Computed values

formula & space group & system & lab value & theory & remark & result \\
\hline
Co$_{4}$NiVS$_{8}$ & R3m, no. 160 & +1% equibiaxial strain in (0001) & - & DFT (PBEsol) & - & DOS near E$_{F}$ (about ±0.4 eV) 0.516 states/eV per atom; degree of spin polarisation around E$_{F}$ -7.13 %; maximum atom-resolved spin moment 0.644 μB; E$_{strained}$ − E$_{unstrained}$ 1.997 meV/atom; mean in-plane stress σ$_{∥}$ (positive = tensile) 2.261 GPa \\
Lu$_{2}$Al$_{3}$P$_{3}$S$_{3}$ & Pmm2, no. 25 & - & - & AM05 & - & electron band mass 0.41 mₑ \\
Zr2Co3Ni & R-3m & -0.75% biaxial strain in the (10-10) plane & - & hybrid DFT (HSE06) & - & computed E$_{g}$ 0.0 eV \\
Mg$_{2}$AsP$_{7}$ & P1, no. 1 & ε_[001] = -2%, uniaxial & - & DFT (r2SCAN) & - & volume per atom 20 Å³ per atom \\
Ru$_{8}$Cu & I4/mmm, no. 139 & - & - & PET-OMat-S (machine-learned potential) & - & elastic constant C$_{44}$ 200.4 GPa; polycrystalline Poisson's ratio ν (Hill average) 0.264; longitudinal sound speed in the polycrystalline material 6.256 km/s; transverse wave speed c$_{T}$ in a polycrystalline solid 3.545 km/s; Debye characteristic temperature from elastic data 490.7 K \\
CsBrCl$_{2}$ & P6$_{3}$/mmc, no. 194 & - & - & DFT (LDA) & - & computed E$_{g}$ 2.5 eV \\
YSc$_{2}$Ge$_{4}$ & Immm, no. 71 & - & - & PET-OMat-S (machine-learned potential) & - & formation energy per atom -0.7 eV/atom \\
Al$_{3}$BP$_{4}$ & R3m, no. 160 & - & - & hybrid DFT (HSE06) & - & computed direct band gap 2.007 eV; hole conductivity effective mass (directional harmonic mean) 0.348 mₑ \\
TaOBr3 & Aem2 & - & - & r2SCAN+D3(BJ) & - & mass per unit volume 4.446 g/cm^3; average nearest-neighbour interatomic distance 2.196 Å; cell parameter a 8.363 Å; cell length b 14.02 Å; length of lattice vector c 5.565 Å; Ta-site bond distance averaged over the first neighbor shell 1.809 Å \\
KNp$_{2}$Te$_{6}$ & Immm, no. 71 & +1% equibiaxial strain in (001) & - & r2SCAN+SOC & doubtful: the k-mesh, or the interpolation on it, may be too coarse & maximum atom-resolved spin moment 3.303 μB \\
stibnite-type Bi$_{2}$S$_{3}$ & - & +3% equibiaxial strain in (100) & Bi2S3 (Pnma): electron mass = 0.76 m_e (polycrystal, 3.4e+19 carriers per cm³, 295 K) & r2SCAN+D3(BJ) & - & electron band mass 0.46 mₑ \\
PdSi2 & Fm-3m & - & - & DFT (PBEsol) & - & lowest ω$_{opt}$(Γ) (< 0 if imaginary) 250.6 1/cm \\
FeF$_{4}$ & I-42m, no. 121 & - & - & PBEsol+SOC & - & net spin moment 0.8 μB per atom \\
C$_{16}$H$_{6}$S$_{6}$ & C2/c, no. 15 & 1.5 GPa & - & r2SCAN+D3(BJ) & - & lowest ω$_{opt}$(Γ) (< 0 if imaginary) 41.42 1/cm \\
NbAs & I4$_{1}$md, no. 109 & ε_[110] = -0.75%, uniaxial & unstrained NbAs (I41md): band gap = 0 eV (metallic, no gap) & DFT (r2SCAN) & - & computed E$_{g}$ 0.0 eV \\
Ta$_{5}$Al$_{2}$C$_{3}$ & R-3m, no. 166 & - & - & PET-OMat-S (machine-learned potential) & - & elastic constant C$_{44}$ 149.9 GPa; polycrystalline Poisson's ratio ν (Hill average) 0.247; longitudinal sound speed in the polycrystalline material 5.582 km/s; transverse wave speed c$_{T}$ in a polycrystalline solid 3.235 km/s; Debye characteristic temperature from elastic data 444.8 K \\
Mn2GeSe4 & I-42m & -1.6% uniaxial strain along [001] & - & DFT (LDA) & - & net spin moment 0.0 μB per atom \\
NiTiO$_{3}$ & R32, no. 155 & -4.5% equibiaxial strain in (0001) & unstrained NiTiO3 (R-3): saturation moment per atom = 0.446 μB (in a saturating field, 1.5 K, pulsed-field magnetisation) & mBEEF & not the ground state & net spin moment 0.4 μB per atom \\
Ge$_{2}$H$_{6}$O$_{2}$Se & Cmcm, no. 63 & - & - & r2SCAN+D3(BJ) & - & formation energy per atom 0.0 eV/atom \\
NaCaScF$_{6}$ & P3, no. 143 & at the lattice parameters of NaCaYF$_{6}$ & - & hybrid DFT (HSE06) & - & computed E$_{g}$ 8.5 eV \\
Pb$_{3}$Cd$_{2}$Se$_{5}$ & R-3m, no. 166 & ε_[11-20] = -1%, uniaxial & - & DFT (PBEsol) & - & volume per atom 26 Å³ per atom \\
CrCo2Sn & Fm-3m & - & - & MACE-MPA-0 (machine-learned potential) & - & lowest ω$_{opt}$(Γ) (< 0 if imaginary) 183.2 1/cm \\
In$_{4}$Bi & P-3m1, no. 164 & applied [0001]–[11-20] shear of +3.6% & - & r2SCAN+D3(BJ) & - & reflectance R at λ = 589 nm 85.47 %; n at 589 nm 1.653; extinction coefficient at 589 nm 6.202; n at 193 nm 0.162; extinction coefficient at 193 nm 1.903 \\
Cu$_{2}$BiAlSe$_{4}$ & I-42m, no. 121 & - & - & DFT (PBEsol) & - & volume per atom 24 Å³ per atom \\